Q: What does r2SCAN0 give for SeO2 (P42/mbc)?
A: The calculated least direct gap is 6.67 eV.

In the lab, ZnAl2O4 (Fd-3m) shows a bulk modulus of 201.7 GPa (gahnite, powder, isothermal, third-order Birch-Murnaghan, unusually high K' = 7.62).
Task: estimate the DFT-PBEsol result for ZnAl2O4 spinel (Fd-3m).
Answer: bulk modulus 202 GPa

Q: What does optB88-vdW give for C14 TiMn2?
A: The spin moment of Ti is 0.00 μB and the spin moment of Mn is 0.00 μB.

Experiment gives KI (Fm-3m) a zone-centre LO phonon of 139 cm⁻¹ (cubic).
Q: What does r2SCAN+D4 give for rock-salt KI?
A: The highest phonon at Γ with LO-TO splitting is 139 cm⁻¹ and the LO phonon at Γ is 139 cm⁻¹.

In experiments on TlBr (Pm-3m), the bulk modulus is 22.5 GPa (single crystal, 293 K, from single-crystal elastic constants).
Q: What does BLYP give for B2 TlBr?
A: The bulk modulus is 16 GPa.

Q: What does RPBE, Reuss's bound, as under hydrostatic pressure give for PbFeO(BO3) (#62)?
A: The bulk modulus is 31 GPa.

Experimentally, TiCoSb (F-43m) has a Debye temperature of 416 K (polycrystal, from elastic constants, from speeds of sound).
Task: estimate the DFT-HSE06 result for half-Heusler TiCoSb.
Answer: Debye temperature 440 K

When Li2S (Fm-3m) is measured, the volume is 15.62 Å³/atom (diffraction).
Q: What does AM05 give for antifluorite Li2S (#225)?
A: The volume is 15.3 Å³ per atom.

Measurements on NdB6 (Pm-3m) find a formation enthalpy of -327 kJ/mol (at 298 K).
Task: estimate the HSE06+D3 result for NdB6 (#221).
Answer: energy of formation -0.55 eV per atom

In experiments on CoF2 (P42/mnm), the shear modulus is 37.71 GPa (rutile, 298 K, Hill average from single-crystal elastic constants, ultrasonic pulse) and the Poisson's ratio is 0.347 (rutile, 298 K, Hill average from single-crystal elastic constants, ultrasonic pulse).
Q: What does BLYP give for CoF2 (#136)?
A: The isotropic shear modulus is 32.1 GPa, the isotropic Young's modulus is 86.8 GPa, the isotropic Poisson's ratio is 0.350, the elastic constant C11 is 110 GPa, the elastic constant C12 is 88.4 GPa and the elastic constant C13 is 76.5 GPa.

As measured, Gd5Si3 (P63/mcm) has a = 8.51 Å.
Q: What does revPBE+D3 give for Gd5Si3 (#193)?
A: The lattice constant a is 8.463 Å and the lattice constant c is 6.193 Å.

Measurements on ScPd (Pm-3m) find a volume of 17.69 Å³/atom (diffraction).
Q: What does HSEsol give for B2 ScPd?
A: The volume is 17.5 Å³ per atom.

Task: estimate the MS2 result for TiCl4 (#14).
Answer: energy of formation -1.69 eV per atom

As measured, ScAg (Pm-3m) has a volume of 19.86 Å³/atom (diffraction).
Task: estimate the B3LYP result for CsCl-type ScAg.
Answer: volume 20.8 Å³ per atom

Q: What does revPBE+D3 give for MoPt2-type VPt2?
A: The spin moment of V is 0.00 μB.

Experiment gives LaVO4 (P21/c) a band gap of 3.4 eV (monoclinic monazite, powder, 300 K, diffuse reflectance).
Task: estimate the B3LYP result for monoclinic LaVO4 (on the r2SCAN structure).
Answer: calculated band gap 5.43 eV

Task: estimate the DFT-PBEsol result for NaGe3P3 (#26).
Answer: calculated least direct gap 1.37 eV

Measurements on V2C (phase not stated) find a Debye temperature of 490 K (calorimetric, low-temperature specific heat).
Task: estimate the vdW-DF-cx result for alpha-V2C.
Answer: longitudinal speed of sound 8.48 km/s, transverse speed of sound 4.60 km/s and Debye temperature 693 K

Experimentally, ThS2 (Pnma) has a = 7.267, b = 4.273, c = 8.615 Å (diffraction, on the paper's own axes).
Task: estimate the vdW-DF3-opt2 result for PbCl2-type ThS2 (Pnma).
Answer: lattice constant a 7.247 Å, lattice constant b 4.251 Å and lattice constant c 8.626 Å

Experiment gives CuI (F-43m) a volume of 27.74 Å³/atom (diffraction).
Task: estimate the AFQMC result for gamma-CuI (on the r2SCAN+rVV10 structure) (remark: in a supercell of 8 atoms, carried to the infinite crystal by the RPA).
Answer: volume 27.6 Å³ per atom

Task: estimate the optB86b-vdW result for Ag2PdO2 (#71).
Answer: energy of formation -0.28 eV per atom

Q: What does DFT-r2SCAN give for wurtzite CdSe (P63mc) (remark: without LO-TO splitting)?
A: The top optical phonon is 184 cm⁻¹.

In the lab, Mn3B4 (Immm) shows a = 2.96, b = 3.032, c = 12.86 Å (diffraction, on the paper's own axes).
Task: estimate the revPBE+D3 result for Mn3B4 (#71).
Answer: lattice constant a 2.924 Å, lattice constant b 2.937 Å and lattice constant c 12.540 Å

In experiments on MgFe2O4 (magnesioferrite, cubic, Fd-3m), the formation enthalpy is -1430 kJ/mol (298 K).
Q: What does PBE0 give for MgFe2O4 (#74)?
A: The energy of formation is -2.10 eV per atom.

Experimentally, CsErZnTe3 (Cmcm) has a volume of 35.01 Å³/atom (153 K, diffraction).
Task: estimate the DFT-r2SCAN result for CsErZnTe3 (#63).
Answer: volume 36.4 Å³ per atom

Task: estimate the LC-ωPBE result for NbI5 (#2) (on the r2SCAN+rVV10 structure).
Answer: calculated least direct gap 5.72 eV

Measurements on Na (Im-3m) find a bulk modulus of 6.815 GPa (bcc).
Task: estimate the r2SCANh result for bcc Na.
Answer: bulk modulus 8 GPa

Q: What does r2SCAN+rVV10 give for C14 YOs2 (#194)?
A: The net moment is 0.00 μB per atom.

Measurements on BaBr2 (Pnma) find a = 8.276, b = 4.956, c = 9.919 Å (quoted from Brackett et al., on the paper's own axes).
Task: estimate the DFT-r2SCAN result for PbCl2-type BaBr2.
Answer: lattice constant a 8.343 Å, lattice constant b 5.003 Å and lattice constant c 10.024 Å

As measured, MgAl2O4 (Fd-3m) has a static permittivity of 8.75 (microwave dielectric measurement).
Q: What does DFT-HSE06 give for MgAl2O4 spinel?
A: The static permittivity is 7.9.

In the lab, CuInSe2 (I-42d) shows a bulk modulus of 72 GPa (X-ray diffraction in a diamond anvil cell).
Q: What does BEEF-vdW give for chalcopyrite CuInSe2 (#122)?
A: The bulk modulus is 48 GPa.

In the lab, HfRh3 (Pm-3m) shows a volume of 14.96 Å³/atom (diffraction).
Task: estimate the vdW-DF2 result for HfRh3 (#221).
Answer: volume 16.6 Å³ per atom